First-principles data

| Crystal | Space group | Case | Functional | Result | observed |
|---|---|---|---|---|---|
| tetragonal Mn3AgN | P-4m2 | under biaxial strain of -0.5% in the (001) plane | PBE | cell volume per atom 12 Å^3/atom | unstrained Mn3AgN (Pm-3m): volume = 12.99 Å³/atom (diffraction) |
| tetragonal Co2HfGa2 | I4/mmm | - | TPSS | electronic DOS in a window of about ±0.2 eV centered on the Fermi energy 0.490 states/eV per atom | - |
| orthorhombic Al3N2P | Imm2 | - | PBE | G_H 82.25 GPa; Young's modulus (Voigt–Reuss–Hill average) 206.1 GPa | - |
| Cr4Al13As4 | F-43m | - | PBE | magnetic moment per atom 0.0 μ_B/atom | - |